Calculated properties

cubic MgZrIrAl (space group F-43m) by PET-OMAD-S (machine-learned potential) (remark: without LO-TO splitting) -> maximum zone-center phonon frequency (no LO-TO splitting) 325 cm-1
rhombohedral LuScB₂O₆ (space group R-3), under uniaxial strain of -0.5% in the [0001] direction by CAM-B3LYP (remark: without LO-TO splitting) -> maximum zone-center phonon frequency (no LO-TO splitting) 1267 cm-1
trigonal Ti₂Sn₃S₇Se₃ (space group P3m1), under uniaxial strain of +1.5% in the [11-20] direction by r²SCAN+D3(BJ) (remark: without LO-TO splitting) -> maximum zone-center phonon frequency (no LO-TO splitting) 368 cm-1
MnP-type palladium monosilicide by HSE03 (remark: without LO-TO splitting) -> maximum zone-center phonon frequency (no LO-TO splitting) 388 cm-1
tetragonal Mg₂CoPtCu₄ (space group I4/mmm) by SevenNet-l3i5 (machine-learned potential) (remark: not the ground state; without LO-TO splitting) -> maximum zone-center phonon frequency (no LO-TO splitting) 338 cm-1
hexagonal La₂PtPdP₂ (space group P-6m2), (0001)-plane biaxial strain: -1% by PET-OMat-S (machine-learned potential) (remark: without LO-TO splitting) -> maximum zone-center phonon frequency (no LO-TO splitting) 275 cm-1
orthorhombic MnFeB₂ (space group Amm2), +4.5% (001) biaxial strain, out-of-plane dimension fixed by DFT-PBEsol (remark: without LO-TO splitting) -> maximum zone-center phonon frequency (no LO-TO splitting) 662 cm-1
tetragonal LuSF (space group P4/nmm) by DFT-r2SCAN (remark: without LO-TO splitting) -> maximum zone-center phonon frequency (no LO-TO splitting) 379 cm-1
TiZrTaSe6 (space group P3m1), +1.5% biaxial strain in the (0001) plane by r²SCAN+rVV10 (remark: without LO-TO splitting) -> maximum zone-center phonon frequency (no LO-TO splitting) 292 cm-1
tetragonal TaPd₄ (space group I4/m) by DFT-r2SCAN (remark: without LO-TO splitting) -> maximum zone-center phonon frequency (no LO-TO splitting) 202 cm-1
In2Ga3As5 (space group I-4m2), on the lattice of In2Ga3Sb5 by DFT-r2SCAN (remark: without LO-TO splitting) -> maximum zone-center phonon frequency (no LO-TO splitting) 205 cm-1; vs experimental value: unstrained In0.4Ga0.6As (alloy, F-43m): highest zone-centre phonon 260 cm⁻¹ (far-infrared reflectivity)
hexagonal In₂Ni₂Te (space group P-6m2) by PET-OMat-S (machine-learned potential) (remark: without LO-TO splitting) -> maximum zone-center phonon frequency (no LO-TO splitting) 281 cm-1
fergusonite lanthanum orthoniobate (space group C2/c), (001)-plane biaxial strain: -2.4% by DFT-PBEsol (remark: without LO-TO splitting) -> maximum zone-center phonon frequency (no LO-TO splitting) 789 cm-1; vs experimental value: LaNbO4 (C2/c): highest zone-centre phonon 803 cm⁻¹ (at room temperature, by Raman spectroscopy, on a polycrystal)
hexagonal TiZrCGe (space group P-6m2) by DFT-HSE06 (remark: without LO-TO splitting) -> maximum zone-center phonon frequency (no LO-TO splitting) 603 cm-1
SrAg2S2 (space group I41/amd), +2% uniaxial strain along [110], other dimensions held by DFT-HSE06 (remark: without LO-TO splitting) -> maximum zone-center phonon frequency (no LO-TO splitting) 336 cm-1
tetragonal Ru₂Al₃ (space group I4/mmm), under uniaxial strain of +2% in the [100] direction by PET-OMat-S (machine-learned potential) (remark: without LO-TO splitting) -> maximum zone-center phonon frequency (no LO-TO splitting) 389 cm-1
tetragonal V₄Si₃GeS₄ (space group I-42m) by r²SCAN+rVV10 (remark: without LO-TO splitting) -> maximum zone-center phonon frequency (no LO-TO splitting) 515 cm-1
tetragonal CaLaYAg (space group P4mm) by PET-OMat-S (machine-learned potential) (remark: without LO-TO splitting) -> maximum zone-center phonon frequency (no LO-TO splitting) 136 cm-1
cubic ScNiCuAl (space group F-43m) by DFT-HSE06 (remark: without LO-TO splitting) -> maximum zone-center phonon frequency (no LO-TO splitting) 293 cm-1
orthorhombic Mg₂CdSe₂Te (space group Cmc2₁), uniaxial ε_[100] = -3%, ε⊥ = 0 by DFT-PBEsol (remark: without LO-TO splitting) -> maximum zone-center phonon frequency (no LO-TO splitting) 298 cm-1
rhombohedral W₄Ti₃ (space group R3m) by DFT-PBEsol (remark: without LO-TO splitting) -> maximum zone-center phonon frequency (no LO-TO splitting) 276 cm-1
tetragonal Zn₃AgCu₂ (space group P4/mmm) by DFT-PBEsol (remark: without LO-TO splitting) -> maximum zone-center phonon frequency (no LO-TO splitting) 215 cm-1
monoclinic Sr₂ZrSnO₆ (space group Pm) by DFT-HSE06 (remark: without LO-TO splitting) -> maximum zone-center phonon frequency (no LO-TO splitting) 766 cm-1
orthorhombic ScHfZr₂ (space group Cmmm) by DFT-PBEsol (remark: without LO-TO splitting) -> maximum zone-center phonon frequency (no LO-TO splitting) 173 cm-1